PBEsol predicts that PdNi (space group R3̄m) (at 3 GPa) has a theoretical electronic band gap of 0.00 eV.
PBE predicts that Rh₂Ni (space group Immm) (remark: doubtful: it includes the strain energy of another functional's geometry) has a heat of formation of 0.05 eV per atom.
SevenNet-0 (machine-learned potential) predicts that HfO₂ (space group P4₂/nmc) (+3% biaxial strain in the (001) plane) has a ΔE vs. the undeformed cell of 34.64 meV per atom and an avg. in-plane stress (+ = tension) of 16.02 GPa.
PBE predicts that MoNbS₄ (space group Pmma) (at 2 GPa) (remark: doubtful) has a density of states N(E) averaged over approximately E_F ± 0.4 eV of 0.448 states/eV per atom.
PBEsol gives WTaO₅ (space group Amm2) (+4.5% biaxial strain in the (100) plane) a density of states N(E) averaged over approximately E_F ± 0.2 eV of 0.358 states/eV per atom, a ΔE vs. the undeformed cell of 77.07 meV per atom and an avg. in-plane stress (+ = tension) of 18.02 GPa.
LDA gives SiGe15 (space group P3m1) a theoretical electronic band gap of 0.18 eV.
PET-MAD-S 1.6+D3(BJ) (machine-learned potential) gives InSc₂Y₃N₆ (space group Pm) (+1.8% shear strain between [100] and [010]) a ΔE vs. the undeformed cell of 1.580 meV per atom and a shear stress of 2.196 GPa.
PBE+U predicts that Ca2ScFe3O8 (space group P4/mmm) has a largest single-site spin moment (m_max) of 4.160 Bohr magnetons.
PBEsol gives chalcopyrite SnCdSb₂ a V/N of 34.3 Å³ per atom.
HSE06@PBE gives Ga₂In₂Se₃Te (space group Cm) (+3% biaxial strain in the (100) plane) (remark: doubtful: the step to a band edge, which was taken from another method's bands, may not hold here) a theoretical electronic band gap of 0.00 eV.
PBE gives VGaCa₂O₆ (space group P2₁/c) (on the lattice of Ca2InVO6) (remark: doubtful) an orientationally averaged effective hole mass (harmonic average) of 2.738 mₑ.
PBEsol gives perovskite ScLaO₃ (+4.5% uniaxial strain along [100], other dimensions held) a minimum optical phonon frequency ω_min at the Γ point (imaginary modes negative) of 82.30 cm-1.
rVV10 predicts that W₂TaZrN₄ (space group R3̄m) has a density of states N(E) averaged over approximately E_F ± 0.2 eV of 0.482 states/eV per atom.
PBEsol predicts that AlGa₃N₂Sb₂ (space group Cmm2) has a density of states N(E) averaged over approximately E_F ± 0.2 eV of 0.279 states/eV per atom.
r2SCAN predicts that Y₄P₂S₃ (space group P6̄m2) has a heat of formation of -1.86 eV per atom.
In experiments on unstrained Cu2O (cuprite, Pn-3m), the highest zone-centre phonon is 605 cm⁻¹ (single crystal, infrared reflectance with Kramers-Kronig transformation). PET-OMat-S (machine-learned potential) predicts that Cu2O (space group Pn-3m) (+1.5% biaxial strain in the (001) plane) (remark: without LO-TO splitting) has a highest phonon wavenumber at q = 0 (without LO–TO splitting) of 624 cm-1.